Benchmark for BN (P-6m2)

Lattice constant c: calculated: r²SCAN+rVV10 6.449 Å; rVV10 6.598 Å; rev-vdW-DF2 6.479 Å | lab: 6.661 Å (α, hexagonal); 6.674 Å (α-BN, graphite type)
Band gap: calculated: WC 4.25 eV; GW (G0W0@PBE) 5.95 eV; GW (G0W0@LDA) 5.84 eV; r2SCAN meta-GGA 4.90 eV; PBE0 6.44 eV; DFT (PBEsol) 4.24 eV; DFT (PBE) 4.33 eV; GW (G0W0@PBEsol) 5.94 eV; optB86b-vdW 4.31 eV; DFT-LDA 4.19 eV; PBE+D2 4.26 eV; non-SCC DFTB+LJ (tight binding) 3.93 eV; r²SCAN+D4 4.91 eV; DD-r²SCANH 6.66 eV | lab: 6.04 eV (optical gap, deep-UV cryogenic micro-photoluminescence of the exciton)
Lattice constant a: calculated: r²SCAN+rVV10 2.502 Å; rev-vdW-DF2 2.511 Å; rVV10 2.516 Å | lab: 2.504 Å (α-BN, graphite type)